Simulation summary

We ran DFT (LDA) on WN2 (Fd-3m) (+1.2% biaxial strain in the (001) plane) and found that its volume is 25.0 Å³/atom. Experimentally, unstrained WN2 (R-3m) has a volume of 13.18 Å³/atom (diffraction).
When ordered In0.75Al0.25P (#121) (-2.4% biaxial strain parallel to (100)) is calculated with DFT-PBEsol, the volume is 23.5 Å³/atom.